Computed values

Within AM05, the (110) surface of Au2Al (Cmc21) (9.6 Å film) is found to have an E$_{vac}$ − E$_F$ of 4.34 eV.
a Mn$_2$CoZn(110) slab (#216) (t$_{film}$ = 4.0 Å) was studied in hybrid DFT (HSE06) (remark: doubtful), where its E$_{vac}$ − E$_F$ equals 3.83 eV.
Within DFT (PBEsol), the (010) surface of InSbTe4 (C2/m) (8.6 Å film) is found to have an E$_{vac}$ − E$_F$ of 4.90 eV.
Within DFT (r2SCAN), a La$_3$Cu$_2$Zn(110) slab (#123) (t$_{film}$ = 10.3 Å) is found to have an E$_{vac}$ − E$_F$ of 2.79 eV.
Within hybrid DFT (HSE06), a Ti$_5$O$_2$(001) slab (#15) (t$_{film}$ = 13.4 Å) is found to have an E$_{vac}$ − E$_F$ of 2.92 eV.
Within HSE12s, a HfTa$_3$WC$_5$(110) slab (#107) (t$_{film}$ = 6.7 Å) is found to have an E$_{vac}$ − E$_F$ of 3.52 eV.
The (001) surface of Zr2In (C2/m) (13.8 Å film) was studied in r2SCAN+rVV10, where its E$_{vac}$ − E$_F$ equals 3.70 eV.
Within HISS, an Y$_3$Cu$_4$Zn$_2$(110) slab (#12) (t$_{film}$ = 11.6 Å) is found to have an E$_{vac}$ − E$_F$ of 3.52 eV.
Within hybrid DFT (HSE06), an YSc$_2$Al(110) slab (#99) (t$_{film}$ = 11.7 Å) is found to have an E$_{vac}$ − E$_F$ of 3.08 eV.
a TaV$_2$N(001) slab (#12) (t$_{film}$ = 8.4 Å) was studied in AM05, where its E$_{vac}$ − E$_F$ equals 2.88 eV.
a HfFeNiSi$_2$(100) slab (#119) (t$_{film}$ = 5.5 Å) was studied in HISS (remark: doubtful), where its E$_{vac}$ − E$_F$ equals 4.63 eV.
Within DFT (r2SCAN), a TaRh$_2$(101) slab (#141) (t$_{film}$ = 7.6 Å) is found to have an E$_{vac}$ − E$_F$ of 4.35 eV.
Within hybrid DFT (HSE06), a (010) thin film of Ag$_5$Cu (t$_{film}$ ≈ 8 Å, surface ∥ parent {11-20}_hex, Zn replacing the outermost Ag) is found to have an E$_{vac}$ − E$_F$ of 4.08 eV.
Within DFT (PBEsol), a (001) thin film of MgV$_5$Ru$_6$ (~13 Å thick ({110} of the parent cubic lattice), outermost Ru replaced by Fe) (remark: doubtful) is found to have an E$_{vac}$ − E$_F$ of 4.73 eV.
Measurements on FeSi2 (Cmce) find a work function of 4.7 eV (film, ultraviolet photoelectron spectroscopy). an iron disilicide(110) slab (#225) (t$_{film}$ = 9.4 Å) was studied in DFT (PBEsol), where its E$_{vac}$ − E$_F$ equals 4.85 eV.
A (110) film of Fr3Bi (about 10 Å thick, with Li for the outermost Fr) was studied in DFT (r2SCAN), where its E$_{vac}$ − E$_F$ equals 2.92 eV.